With PBEsol, we obtain for Cd3HgSTe3 (Pm, #6) (at 1.5 GPa) (remark: without LO-TO splitting) a highest Γ-point phonon frequency of 259 cm-1. With PBEsol, we obtain for CaIn2SnO6 (R3, #146) (at 6 GPa) (remark: without LO-TO splitting) a highest Γ-point phonon frequency of 627 cm-1. Calculations on CsCa4As3 (P4/mmm, #123) with PET-OMAD-S (machine-learned potential) (remark: without LO-TO splitting) yield a highest Γ-point phonon frequency of 238 cm-1. Calculations on Ni2SnSb (R-3m) with PBEsol (remark: without LO-TO splitting) yield a highest Γ-point phonon frequency of 175 cm-1. With PBEsol, we obtain for Mn5Pd (P4/mmm) (remark: doubtful; without LO-TO splitting) a highest Γ-point phonon frequency of 280 cm-1. Calculations on Ca2Rh3As (R-3m, #166) (+1% biaxial strain in the (0001) plane, other dimensions held) with r2SCAN (remark: without LO-TO splitting) yield a highest Γ-point phonon frequency of 253 cm-1. With r2SCAN, we obtain for rubidium hexafluoridobromate(V) (R-3m, #166) (+3% biaxial strain in the (10-10) plane, other dimensions held) (remark: without LO-TO splitting) a highest Γ-point phonon frequency of 558 cm-1. Experiment gives unstrained RbBrF6 (R-3) a highest zone-centre phonon of 564 cm⁻¹ (powder, Raman spectroscopy at room temperature). With r2SCAN, we obtain for Ba3Bi2 (P-3m1, #164) (remark: without LO-TO splitting) a highest Γ-point phonon frequency of 95 cm-1. Calculations on CaMg2Bi2 (P-3m1, #164) with r2SCAN (remark: without LO-TO splitting) yield a highest Γ-point phonon frequency of 240 cm-1. With PET-OMat-S+D3(BJ) (machine-learned potential), we obtain for ZrSn2S4Se2 (P3m1, #156) (at 2 GPa) (remark: without LO-TO splitting) a highest Γ-point phonon frequency of 352 cm-1. Calculations on BaAg2Sn2 (I4/mmm, #139) with r2SCAN (remark: without LO-TO splitting) yield a highest Γ-point phonon frequency of 148 cm-1. Calculations on Ir2TiAl4 (R-3m, #166) (on the lattice of Ir2CuAl4) with PBEsol (remark: without LO-TO splitting) yield a highest Γ-point phonon frequency of 418 cm-1. Calculations on RbLaIn2Cl6 (R3, #146) (+0.8% biaxial strain in the (10-10) plane) with r2SCAN (remark: without LO-TO splitting) yield a highest Γ-point phonon frequency of 243 cm-1. With r2SCAN, we obtain for Ba3V2O8 (R-3m) (at 12 GPa) (remark: without LO-TO splitting) a highest Γ-point phonon frequency of 921 cm-1. With r2SCAN, we obtain for In2GaAs3 (P3m1, #156) (on the lattice of In2GaP3) (remark: without LO-TO splitting) a highest Γ-point phonon frequency of 296 cm-1. With PBEsol, we obtain for SnCSi (Imm2, #44) (+1.2% biaxial strain in the (001) plane) (remark: without LO-TO splitting) a highest Γ-point phonon frequency of 588 cm-1.